Calculated properties

Crystal & Space group & System & Functional & Remark & Result \\
\hline
Au2 Cu1 Sr3 & Pnma, no. 62 & - & r2SCAN+rVV10 & - & shear modulus μ 18 GPa; Young's modulus (Y) 47 GPa \\
Co1 Fe2 Mn1 & I4/mmm, no. 139 & - & DFT-r2SCAN & - & incompressibility 151 GPa \\
Cs2 In2 Sb3 & P2_1/c, no. 14 & H in an interstitial position (H_i) & the study of a defect (r2SCAN+rVV10, against HSE06's band edges) & - & E_f(defect) at E_F = (E_V + E_C)/2 for the most favorable chemical potentials 1.35 eV \\
Ir1 N2 & P2_1/c, no. 14 & Pd in an interstitial position (Pd_i) & DFT-r2SCAN & with the framework broken & interstitial palladium binding energy -9.05 eV \\
Bi1 O4 V1 & Pbcn, no. 60 & - & DFT-HSE06 & - & theoretical smallest direct gap 3.66 eV \\
Au1 Ge1 Lu1 & P6_3mc, no. 186 & - & DFT-r2SCAN & - & shear modulus μ 49 GPa; Young's modulus (Y) 127 GPa \\
Hf1 N2 Ti2(103) & Immm, no. 71 & - & DFT-r2SCAN & - & electron work function 3.23 eV \\
Hg1 Li3 Mg2 & Amm2, no. 38 & - & r2SCAN+rVV10 & - & incompressibility 33 GPa \\
Cu2 In2 S3 Te1 & C2, no. 5 & Cl in an interstitial position (Cl_i) & r2SCAN, against HSE06's band edges & - & donor level below the CBM 0.51 eV; acceptor ionization energy 0.78 eV; depth of the deepest CTL from the closest band edge 0.51 eV \\
Zr2Cu2Al & Cmmm & (041) surface & DFT-r2SCAN & - & γ_surf 1.73 J/m² \\
CaAsS3 & C2/m & - & DFT-HSE06 & - & theoretical smallest direct gap 3.10 eV; theoretical SOC-corrected band gap 3.05 eV \\
Cu6 O8 Y1 & Fm-3m, no. 225 & - & DFT-r2SCAN & - & volume 13.1 Å³ per atom \\
Cd2 S4 Si1 & I-4, no. 82 & - & DFT-r2SCAN & - & total magnetic moment per atom 0.00 μ_B/atom \\
Ag1 In3 Mg6(31-1) & P2_1/m, no. 11 & - & RPBE & on (31−1), nearest to Mg & activation barrier E_a for dissociating gaseous H2 on the surface, calculated with the RPBE functional 1.03 eV; H2 dissociation TS energy (RPBE) 1.03 eV; RPBE dissociative adsorption energy of H2 (adjacent fragments) -0.04 eV \\
Pd13B2 & P-1 & pH: 7 & a Pourbaix diagram (r2SCAN, with tabulated energies of ions and oxides) & - & aqueous decomposition free energy ΔG_pbx at 0 V and pH 7 0.23 eV per atom; mole fraction of constituent elements other than O and H leached or evolved as gas at 0 V, pH 7 13 %; volume ratio of oxygen-containing solid products to the parent phase at pH 7 and 0 V 0.0 \\
Mg1 O4 Zn3 & Cm, no. 8 & - & r2SCAN+rVV10 & - & formation enthalpy -1.98 eV per atom \\
Al2 Mg1 Te4(100) & I-4, no. 82 & - & r2SCAN+rVV10 & - & ionization potential 5.65 eV \\
Ag4 Mg1 Sc3(104) & P4/mmm, no. 123 & - & DFT-r2SCAN & - & electron work function 3.73 eV \\
As4 S8 Si1(110) & F-43m, no. 216 & - & r2SCAN+rVV10 & - & γ_surf 0.26 J/m² \\
Cu8 Hg1 Ho8 Pb7 & Fmm2, no. 42 & - & DFT-r2SCAN & - & formation enthalpy -0.42 eV per atom \\
Zr3Cu4Si2 & P-62m & (20-21) surface & DFT-r2SCAN & - & electron work function 4.01 eV \\
OsIrAl2 & Fm-3m & - & DFT-r2SCAN & - & total magnetic moment per atom 0.00 μ_B/atom \\
Sr4CaO5 & I4/m & (001) surface & the study of adsorption in HSE06+D4 (starting from r2SCAN's structures) & - & E_ads(F) from HSE06+D4 0.763 eV \\
D019 GdAl3 & - & - & DFT-r2SCAN & - & r.m.s. velocity on the Fermi surface 5.70 10⁵ m/s; intraband plasma frequency for a-axis polarisation 2.78 eV; ω_p,b 2.78 eV; plasma frequency along the c axis 5.01 eV \\